When Ag3Al5 (Pmmm) is calculated with HSE06 hybrid DFT (remark: doubtful: it includes the strain energy of another functional's geometry), the energy of formation is 0.05 eV/atom.
When Ca2NbN3 (C2/c) (-3% biaxial strain in the (010) plane, other dimensions held) is calculated with HSE06 hybrid DFT, the calculated band gap is 3.13 eV.
We ran r2SCAN meta-GGA on Rb2NaZnF6 (Fm-3m) and found that its bulk modulus is 48 GPa.
We ran HISS on V6MnCo (Cmmm) (Cmmm configuration) and found that its density of states within about 0.4 eV of the Fermi level is 0.690 states/eV per atom.
When Hf6InGaN (P3m1) is calculated with HSE06 hybrid DFT, the volume is 19.0 Å³/atom.
When HgZn3Se3Te (R3m) is calculated with mBEEF, the energy of formation is -0.54 eV/atom.
When LuTaS4 (P2/m) (in the unit cell of ScTaS4) is calculated with HSE06+D3(BJ), the bulk modulus is 57 GPa.
We ran MACE-MPA-0 (machine-learned potential) on monoclinic CaGe2O5 and found that its volume is 11.9 Å³/atom. When CaGe2O5 (P1) is measured, the volume is 11.28 Å³/atom (diffraction).